When CsRhF6 (R-3) is calculated with r2SCAN+SOC, the largest local magnetic moment (spin contribution) is 1.258 Bohr magnetons and the largest orbital moment magnitude on any atom is 0.005 Bohr magnetons.
We ran PBEsol+SOC on CaInVF6 (P312, no. 149) (uniaxially strained by -2.25% along [0001]) and found that its largest local magnetic moment (spin contribution) is 1.855 Bohr magnetons and its largest orbital moment magnitude on any atom is 0.317 Bohr magnetons.
We ran DFT (PBEsol) on VCuNi (P-6m2) (on the lattice of VPtNi) (remark: doubtful) and found that its largest local magnetic moment (spin contribution) is 0.000 Bohr magnetons.
We ran HSE06 hybrid DFT on BaMnSO (P2_1/m, no. 11) (remark: doubtful: two programs disagree under PBEsol) and found that its largest local magnetic moment (spin contribution) is 4.048 Bohr magnetons.
When NaSmO2 (I41/amd) is calculated with HISS, the largest local magnetic moment (spin contribution) is 4.959 Bohr magnetons.
When CoB2O4 (C2/c) is calculated with r2SCAN meta-GGA (remark: not the ground state), the largest local magnetic moment (spin contribution) is 2.653 Bohr magnetons.
We ran r2SCAN meta-GGA on PrAlSe2 (Pm) (on the lattice of PrGaSe2) and found that its largest local magnetic moment (spin contribution) is 1.967 Bohr magnetons.
We ran TASK on Na3MnH6 (R-3, no. 148) (-1.2% isotropic strain within the (11-20) plane) and found that its largest local magnetic moment (spin contribution) is 3.693 Bohr magnetons.
When Cs2MoOF5 (I4mm, no. 107) is calculated with DFT-LDA, the largest local magnetic moment (spin contribution) is 0.816 Bohr magnetons.
When NiC2N2SeS (Cm, no. 8) is calculated with AM05+U+SOC, the largest local magnetic moment (spin contribution) is 1.587 Bohr magnetons and the largest orbital moment magnitude on any atom is 0.183 Bohr magnetons.
We ran RS-DDH on SrMnF6 (R-3m, no. 166) and found that its largest local magnetic moment (spin contribution) is 2.881 Bohr magnetons.
When BeHgMnTe3 (Imm2, no. 44) is calculated with HSE06 hybrid DFT (remark: not the ground state), the largest local magnetic moment (spin contribution) is 4.631 Bohr magnetons.
We ran optPBE-vdW on TiV2O4 (Imma, no. 74) and found that its largest local magnetic moment (spin contribution) is 2.248 Bohr magnetons.
We ran HSEsol on BaCrF6 (R-3m) (at 12 GPa) (remark: doubtful: the run may have ended in a false, metastable or unconverged electronic or spin state) and found that its largest local magnetic moment (spin contribution) is 2.041 Bohr magnetons.
When LiFe2IO6 (R3, no. 146) (constrained to the LiNi2IO6 lattice) is calculated with WC, the largest local magnetic moment (spin contribution) is 3.547 Bohr magnetons.
When Ba2OsBiO6 (R-3, no. 148) (pressurized to 1.5 GPa) is calculated with r2SCAN+SOC (remark: not the ground state), the largest local magnetic moment (spin contribution) is 2.043 Bohr magnetons and the largest orbital moment magnitude on any atom is 0.081 Bohr magnetons.
We ran SCAN+rVV10 on Ba2IrZnO6 (Fm-3m, no. 225) (-1% isotropic strain within the (001) plane) (remark: not the ground state) and found that its largest local magnetic moment (spin contribution) is 1.502 Bohr magnetons.
When VSe2 (R3m) (at 3 GPa) is calculated with HSE06+D3(BJ), the largest local magnetic moment (spin contribution) is 1.129 Bohr magnetons.
We ran DFT-LDA on TiIn6 (Fm-3m, no. 225) (constrained to the ZrIn6 lattice) (remark: doubtful) and found that its largest local magnetic moment (spin contribution) is 0.000 Bohr magnetons.
We ran DFT-LDA on TiCrSi3C5 (P3m1) and found that its largest local magnetic moment (spin contribution) is 1.759 Bohr magnetons.
When CdNiC2O6 (R-3, no. 148) is calculated with HSE06 hybrid DFT, the largest local magnetic moment (spin contribution) is 1.777 Bohr magnetons.
When Fe2Ga2S5 (P-3m1, no. 164) is calculated with r2SCAN+SOC (remark: not the ground state), the largest local magnetic moment (spin contribution) is 3.546 Bohr magnetons and the largest orbital moment magnitude on any atom is 0.021 Bohr magnetons.
We ran HSE06 hybrid DFT on Sr2Cu2CoO2S2 (I4/mmm, no. 139) and found that its largest local magnetic moment (spin contribution) is 2.426 Bohr magnetons. When it is measured, the ordered moment is 3.81 μB (for Co, powder neutron diffraction).
We ran PBEsol+SOC on Fr2MoOI5 (I4mm, no. 107) (remark: not the ground state) and found that its largest local magnetic moment (spin contribution) is 0.781 Bohr magnetons and its largest orbital moment magnitude on any atom is 0.101 Bohr magnetons.
When thortveitite-type cobalt pyroarsenate is calculated with PBEsol+U+SOC, the largest local magnetic moment (spin contribution) is 2.752 Bohr magnetons and the largest orbital moment magnitude on any atom is 0.179 Bohr magnetons.
When RbFeF6 (R-3m, no. 166) is calculated with DFT-LDA, the largest local magnetic moment (spin contribution) is 2.301 Bohr magnetons.
When MoVSe4 (P-6m2, no. 187) (constrained to the MoVS4 lattice) is calculated with HSE06 hybrid DFT, the largest local magnetic moment (spin contribution) is 1.123 Bohr magnetons.
When Cu2TiSnO6 (Pmm2, no. 25) is calculated with HSE06+D3(BJ) (remark: not the ground state), the largest local magnetic moment (spin contribution) is 0.772 Bohr magnetons.
We ran BLYP on LiLa2RuO6 (C2/m) (remark: not the ground state) and found that its largest local magnetic moment (spin contribution) is 1.797 Bohr magnetons. In experiments on LiLa2RuO6 (P21/c), the ordered moment is 2.2 μB (for Ru, give or take 0.2, by neutron diffraction).
When anhydrous copper nitroprusside (FeCuC5N6O) (+1.2% isotropic strain within the (001) plane) is calculated with DSH, the largest local magnetic moment (spin contribution) is 1.127 Bohr magnetons.
We ran HSE06 hybrid DFT on MnHgS2 (P3m1) (on the lattice of CdHgS2) and found that its largest local magnetic moment (spin contribution) is 4.590 Bohr magnetons.
When CaV2O5 (Pmmn, no. 59) is calculated with SOGGA, the largest local magnetic moment (spin contribution) is 0.898 Bohr magnetons.